Computed values

## tetragonal CoCu2Ru (space group P4/mmm), Pd dopant on a Ru site, 1 of 9 replaced
r2SCAN results
electronic density of states near the Fermi level (within about 0.4 eV): 0.745 states/eV per atom
DOS spin polarization near E_F: -17.07 %
largest single-site spin moment (m_max): 2.031 μ_B

## rhombohedral AgMg4SrZn2 (space group R-3m), Au dopant on an Ag site, 1 of 4 replaced
PBEsol results
electronic density of states near the Fermi level (within about 0.4 eV): 0.430 states/eV per atom

## orthorhombic La2Pd5Pt (space group Pbam), neutral antisite La on the Pd sublattice (site 3 of 3), supercell size: 32 atoms
SOGGA results
electronic density of states near the Fermi level (within about 0.4 eV): 0.247 states/eV per atom

## monoclinic MgPb2Pd4Y (space group C2/m)
BEEF-vdW results
electronic density of states near the Fermi level (within about 0.4 eV): 0.432 states/eV per atom

## Ge3SiC (space group C2/m), N substituting for C, 1 in 6
LDA results
electronic density of states near the Fermi level (within about 0.4 eV): 0.142 states/eV per atom

## tetragonal Pt2Si, Ag dopant on a Pt site, 1 of 16 replaced
HSEsol results
electronic density of states near the Fermi level (within about 0.4 eV): 0.201 states/eV per atom

## hexagonal AlC2Nb4Zn (space group P-6m2), W dopant on a Nb site (site 1 of 2), 1 of 16 replaced
r2SCAN results
electronic density of states near the Fermi level (within about 0.4 eV): 0.438 states/eV per atom

## ZrRhCuSi2 (space group I-4m2)
AM05 results
electronic density of states near the Fermi level (within about 0.4 eV): 0.489 states/eV per atom

## cubic Ba2CrO6Zr (space group Fm-3m)
r²SCAN+rVV10 results
electronic density of states near the Fermi level (within about 0.4 eV): 0.323 states/eV per atom
DOS spin polarization near E_F: 99.94 %
largest single-site spin moment (m_max): 1.871 μ_B

## MnHfAs2 (space group P-3m1), neutral Mn vacancy, 32-atom cell
r2SCAN results
electronic density of states near the Fermi level (within about 0.4 eV): 0.297 states/eV per atom
DOS spin polarization near E_F: 8.84 %
M_tot per cell: 28.09 μ_B
largest single-site spin moment (m_max): 4.129 μ_B

## tetragonal BBaRh (space group P4/nmm), Ag dopant on a Rh site, 1 of 8 replaced
r2SCAN results
electronic density of states near the Fermi level (within about 0.4 eV): 0.608 states/eV per atom

## WP2 (space group Cmc21), Na substituting for W, 1 in 12
r²SCAN+SOC results
electronic density of states near the Fermi level (within about 0.4 eV): 0.218 states/eV per atom

## Co3N (space group P6322), Zn substituting for Co, 1 in 18
HSE06 results
remark: doubtful: the cell isn't fully relaxed
electronic density of states near the Fermi level (within about 0.4 eV): 0.084 states/eV per atom
DOS spin polarization near E_F: -3.74 %
M_tot per cell: 35 μ_B
largest single-site spin moment (m_max): 2.296 μ_B

## tetragonal O6Rh2W (space group P42/mnm), vanadium dopant on a W site, 1 of 4 replaced
r2SCAN results
electronic density of states near the Fermi level (within about 0.4 eV): 0.292 states/eV per atom

## orthorhombic CHf3N2Nb (space group Imm2), neutral C-site vacancy, supercell size: 35 atoms
r²SCAN-L results
electronic density of states near the Fermi level (within about 0.4 eV): 0.452 states/eV per atom

## Nb5Si3 (space group Fmmm)
PBEsol results
electronic density of states near the Fermi level (within about 0.4 eV): 0.418 states/eV per atom

## monoclinic Al7Ga5 (space group C2/m)
r²SCAN+D4+SOC results
electronic density of states near the Fermi level (within about 0.4 eV): 0.376 states/eV per atom

## Au12AgIn3 (space group Amm2), neutral In vacancy (site 2 of 2), 32-atom cell
r²SCAN+SOC results
electronic density of states near the Fermi level (within about 0.4 eV): 0.311 states/eV per atom

## orthorhombic CaO4V2 (space group Cmcm)
PBEsol results
remark: doubtful: it relaxed to a cell whose proportions differ from the given one's by over 8%
electronic density of states near the Fermi level (within about 0.4 eV): 0.427 states/eV per atom
DOS spin polarization near E_F: 15.88 %
largest single-site spin moment (m_max): 0.373 μ_B
experiment: CaO4V2 (antiferromagnetic low-temperature phase, P21/c): ordered moment = 1.06 μB (for V, neutron powder diffraction)

## rhombohedral N5NbTi2Zr2 (space group R3m), neutral Zr-site vacancy (site 2 of 2), supercell size: 40 atoms
r²SCAN+SOC results
remark: doubtful: the cells may differ in a second way, such as a distortion that only some of them made, so their differences needn't come from the stated change
electronic density of states near the Fermi level (within about 0.4 eV): 0.345 states/eV per atom

## tetragonal Ca2Ga3InZn4 (space group P-4m2), Sn dopant on an In site, 1 of 4 replaced
HISS results
electronic density of states near the Fermi level (within about 0.4 eV): 0.242 states/eV per atom

## tetragonal AgCu3Sb4Sr2 (space group P-4m2), neutral Sb-site vacancy (site 1 of 3), supercell size: 30 atoms
PBEsol results
electronic density of states near the Fermi level (within about 0.4 eV): 0.303 states/eV per atom

## tetragonal In6Ir4Sr (space group I-42m)
optB88-vdW results
electronic density of states near the Fermi level (within about 0.4 eV): 0.638 states/eV per atom

## ScTaFe4 (space group F-43m), neutral Fe-on-Sc antisite, 24-atom cell
SOGGA results
electronic density of states near the Fermi level (within about 0.4 eV): 0.951 states/eV per atom
DOS spin polarization near E_F: -16.22 %
M_tot per cell: 29.6 μ_B
largest single-site spin moment (m_max): 2.776 μ_B

## hexagonal RuV3Zr2 (space group P63/mmc)
r2SCAN results
electronic density of states near the Fermi level (within about 0.4 eV): 0.961 states/eV per atom

## tetragonal Ir6RuV (space group P4/mmm), neutral antisite Ir on the Ru sublattice, supercell size: 32 atoms
PBEsol results
electronic density of states near the Fermi level (within about 0.4 eV): 0.901 states/eV per atom

## tetragonal N4Ta3Ti5 (space group P4mm), Nb dopant on a Ti site (site 1 of 5), 1 of 20 replaced
r2SCAN results
electronic density of states near the Fermi level (within about 0.4 eV): 0.635 states/eV per atom

## tetragonal Mo2NbTaW4 (space group P-4m2)
WC results
electronic density of states near the Fermi level (within about 0.4 eV): 0.439 states/eV per atom

## orthorhombic Ir3NiSi2 (space group Pmc21)
PBEsol results
electronic density of states near the Fermi level (within about 0.4 eV): 0.575 states/eV per atom

## cubic AsBa2 (space group Fm-3m), neutral antisite Ba on the As sublattice, supercell size: 24 atoms
HSE06 results
electronic density of states near the Fermi level (within about 0.4 eV): 0.531 states/eV per atom

## hexagonal GaPtSr (space group P-6m2)
LDA results
electronic density of states near the Fermi level (within about 0.4 eV): 0.620 states/eV per atom

## spinel MgO4V2, Cr dopant on a Mg site, 1 of 4 replaced
LDA results
remark: not the ground state
electronic density of states near the Fermi level (within about 0.4 eV): 0.748 states/eV per atom
DOS spin polarization near E_F: 64.14 %
M_tot per cell: 18.15 μ_B
largest single-site spin moment (m_max): 3.372 μ_B